Simulation summary

r2SCAN+rVV10 run on PbBi2Nb2O9 [I4/mmm, no. 139] finished: average volume per atom = 13 Å3/atom; vs observed: volume 13.78 Å³/atom (diffraction)
HSE06 run on K2SnO3 [Pnma] finished: average volume per atom = 18 Å3/atom; vs observed: volume 17.66 Å³/atom (diffraction)
r²SCAN run on Sc3P2Se [P-3m1, no. 164] finished: average volume per atom = 19 Å3/atom
r²SCAN run on Bi3O4Cl [C2/c, no. 15] finished: average volume per atom = 19 Å3/atom; vs observed: volume 18.66 Å³/atom (293 K, diffraction)
r2SCAN+rVV10 run on LaCu2Ga2 [I4/mmm, no. 139] finished: average volume per atom = 18 Å3/atom
r²SCAN run on PtAu [P4/nmm, no. 129] finished: average volume per atom = 16 Å3/atom
r2SCAN+rVV10 run on RbSbCl6 [C2/c, no. 15] finished: average volume per atom = 27 Å3/atom
r2SCAN+rVV10 run on Fe3Co7 [C2/m] finished: average volume per atom = 11 Å3/atom
r²SCAN run on Sr2VO(PO4)2 [Cc] finished: average volume per atom = 12 Å3/atom
HSE06 run on MnGeO3 ilmenite finished: average volume per atom = 10 Å3/atom; vs observed: MnGeO3 (Pbca): volume 12.20 Å³/atom (diffraction)
r²SCAN run on Pr2Mo2C3 [P21/c] finished: average volume per atom = 16 Å3/atom; vs observed: volume 15.66 Å³/atom (diffraction)
r²SCAN run on Sc4CuAg2 [I4/mmm] finished: average volume per atom = 20 Å3/atom
r2SCAN+U run on La16ZnNi7Ir8O48 [P-1, no. 2] finished: average volume per atom = 12 Å3/atom
r²SCAN run on La7Ni3 [P6_3mc, no. 186] finished: average volume per atom = 29 Å3/atom; vs observed: volume 28.83 Å³/atom (diffraction)
r²SCAN run on Tb2Ir2Ge [C2/c, no. 15] finished: average volume per atom = 20 Å3/atom
r2SCAN+rVV10 run on ordered Cu3Ta0.5Nb0.5Te4 [P-4m2, no. 115] finished: average volume per atom = 26 Å3/atom
r2SCAN+rVV10 run on MgAg3Sn [Cmcm] finished: average volume per atom = 19 Å3/atom
r²SCAN run on Sc6Ni2Pd [P-3m1, no. 164] finished: average volume per atom = 19 Å3/atom
HSE06 run on CuNi7S16 [P-1, no. 2] finished: average volume per atom = 16 Å3/atom
r2SCAN+rVV10 run on cubic BaF2 [Fm-3m, no. 225] finished: average volume per atom = 20 Å3/atom; vs observed: volume 19.86 Å³/atom (diffraction)
r²SCAN run on Fe4Ir [I4/m, no. 87] finished: average volume per atom = 12 Å3/atom
r²SCAN run on VNi15Al4 [R-3m, no. 166] finished: average volume per atom = 11 Å3/atom
r2SCAN+U run on Cu23VO24 [P-1, no. 2] finished: average volume per atom = 10 Å3/atom
r²SCAN run on HgZnSiS4 [I-4, no. 82] finished: average volume per atom = 23 Å3/atom